According to GFN1-xTB (tight binding), zinc-blende SiGe (under biaxial strain of +0.8% in the (110) plane) has a calculated smallest direct gap of 1.813 eV.
According to PBE+D3, GeCO4 [P21] has a volume of 10.6 Å³ per atom.
At the DFT (PBE) level, Zn2SSe [P-4m2] (under biaxial strain of +2% in the (001) plane) shows a lattice constant a of 4.033 Å, a lattice constant c of 5.460 Å, a density of 4.520 g/cm³, a mean distance to the nearest neighbour of 2.416 Å, a shortest distance from S to its first shell of neighbours of 2.396 Å and a longest distance from S to its first shell of neighbours of 2.396 Å.
According to DFT (PBEsol), NbTaZrSi6 [P2] has a calculated band gap of 0.00 eV.
At the r2SCAN meta-GGA level, ThCN [C2/m] shows a lattice constant a of 7.005 Å, a lattice constant b of 3.966 Å, a lattice constant c of 7.352 Å, a density of 8.421 g/cm³, a mean distance to the nearest neighbour of 1.992 Å and a β of the conventional cell of 94.67 °.
According to PET-OMAD-S (machine-learned potential), Zn2Cd3S3Se2 [Cm] (shear strain of +3.38% between the [001] and [010] directions) has an energy relative to the unstrained cell of 1.502 meV/atom and a shear stress of 0.601 GPa.
At the r2SCAN meta-GGA level, Ir2ThSi2 [P4/nmm] (under biaxial strain of +3% in the (001) plane) shows a calculated band gap of 0.00 eV. Experiment gives unstrained Ir2ThSi2 (P4/nmm) a band gap of 0 eV (a metal, no gap).
According to DFT-LDA, In6Cu4K [P-6m2] has a volume of 19.4 Å³ per atom.
According to DFT (PBE), Zn4CdSSe4 [R3m] (uniaxially strained by -0.75% along [0001]) has an energy relative to the unstrained cell of 0.414 meV/atom and a uniaxial stress, positive in tension of -0.664 GPa.
At the PET-OMAD-S (machine-learned potential) level, AlGa2Sb2As [P3m1] shows an elastic constant C44 of 25.51 GPa.
At the PET-OMat-S (machine-learned potential) level, BiPO4 [Cmcm] (+2.25% biaxial strain in the (010) plane) shows a volume of 14.4 Å³ per atom. Experiment gives unstrained BiPO4 (P21/m) a volume of 13.44 Å³/atom (diffraction).
According to PET-OMAD-S (machine-learned potential), a free-standing 2D crystal of SnCuO2 (in-plane strain: +2.25%, biaxial) (remark: without LO-TO splitting) has a highest zone-center phonon frequency of 493 cm⁻¹.
According to HSE06 hybrid DFT, VZrHf2O8 [Cmmm] has a calculated band gap of 2.70 eV.
At the WC level, alpha-cadmium(II) sulfate [Pmn21] (under biaxial strain of +1.5% in the (001) plane) shows a calculated band gap of 2.83 eV.
According to SevenNet-l3i5 (machine-learned potential), Zn3CaO4 [C2/m] has a shear modulus (Hill average) of 42.08 GPa, a Young's modulus (Hill average) of 109.1 GPa, a Poisson's ratio (Hill average) of 0.296, a longitudinal speed of sound in a polycrystal of 5.124 km/s, a transverse speed of sound in a polycrystal of 2.760 km/s and an elastic Debye temperature of 409.0 K.
According to HSE06@PBE, AlB4N4P [Cm] (under 2.5 GPa pressure) has a calculated smallest direct gap of 2.183 eV.
According to HSE06+D3(BJ), SnMgO2 [Imma] (ordered, space group Imm2) has a calculated band gap of 2.63 eV.
At the DFT-LDA level, cubic zirconium(III) nitride shows a lattice constant a of 4.531 Å, a density of 7.516 g/cm³ and a mean distance to the nearest neighbour of 2.265 Å. In the lab, it shows a = 4.578 Å (fcc) and a density of 7.09 g/cm³ (cubic, 298 K).
At the PET-OMat-S (machine-learned potential) level, CoPdSe2 [R-3m] (under biaxial strain of -1.2% in the (0001) plane) shows a volume of 18.3 Å³ per atom.
At the DFT (PBE) level, CrSe2O6 [P21/c] shows a density of 3.746 g/cm³, a mean distance to the nearest neighbour of 1.762 Å, a lattice constant a of 5.185 Å, a lattice constant b of 6.973 Å, a lattice constant c of 9.092 Å and a β of the conventional cell of 124.4 °.
According to PBE+U, ReCrCa2O6 [Fm-3m] (cell parameters taken from Sr2CrReO6) (remark: doubtful) has a density of states within about 0.2 eV of the Fermi level of 0.257 states/eV per atom, a spin polarisation near the Fermi level of -100 % and a largest spin moment on one atom of 2.694 μB.
According to DFT (PBEsol), V2NbSi6 [C222] (under 2 GPa pressure) has a calculated band gap of 0.00 eV.
According to DFT (PBEsol), C15 Fe2Zr [Fd-3m] has a formation energy of -0.33 eV per atom. Experiment gives it a formation enthalpy of -75 kJ/mol, or -0.26 eV/atom.
According to r2SCAN meta-GGA, Zr2PbSrO6 [P4/mmm] has a density of 6.645 g/cm³, a mean distance to the nearest neighbour of 2.244 Å, a lattice constant a of 4.152 Å and a mean distance from the Zr site to its 6 nearest neighbours of 2.077 Å.
At the DFT (PBEsol) level, tetramanganese nitride (Mn4N) [Pm-3m] (under biaxial strain of +2.4% in the (111) plane) (remark: doubtful) shows a net magnetic moment of 0.28 μB per atom. When unstrained Mn4N (Pm-3m) is measured, the saturation moment per atom is 0.192 μB (0 K).
At the SevenNet-l3i5 (machine-learned potential) level, Hf3P2S3 [P-62m] (+3.6% uniaxial strain along [11-20], other dimensions held) shows an energy relative to the unstrained cell of 16.15 meV/atom and a uniaxial stress, positive in tension of 7.211 GPa.
According to DFT (PBE), Sn3Sc2Lu2 [P-6m2] (under 6 GPa pressure) has a calculated band gap of 0.00 eV.
At the r2SCAN meta-GGA level, Sn2In2Au [Aea2] (under biaxial strain of +1.5% in the (001) plane) (remark: doubtful) shows a density of states within about 0.2 eV of the Fermi level of 0.414 states/eV per atom.
At the DFT (PBEsol) level, Nb3Zr2N5 [R-3m] (remark: doubtful) shows a density of states within about 0.2 eV of the Fermi level of 0.463 states/eV per atom.
At the DFT (PBE) level, NaSnP [P63mc] (remark: doubtful) shows a mean electronic relative permittivity of 10.52 and a long-wavelength refractive index (mean over directions) of 3.243.
At the DFT (PBE) level, zinc-blende cadmium(II) sulfide [F-43m] (under biaxial strain of -1% in the (110) plane) shows an energy relative to the unstrained cell of 1.520 meV/atom and a mean in-plane stress, positive in tension of -0.854 GPa.
At the DFT (PBE) level, SnSiO4 [I41/a] shows a density of 5.755 g/cm³, a mean distance to the nearest neighbour of 1.742 Å, a lattice constant a of 4.710 Å, a lattice constant c of 10.97 Å and a mean distance from the Sn site to its 8 nearest neighbours of 2.234 Å.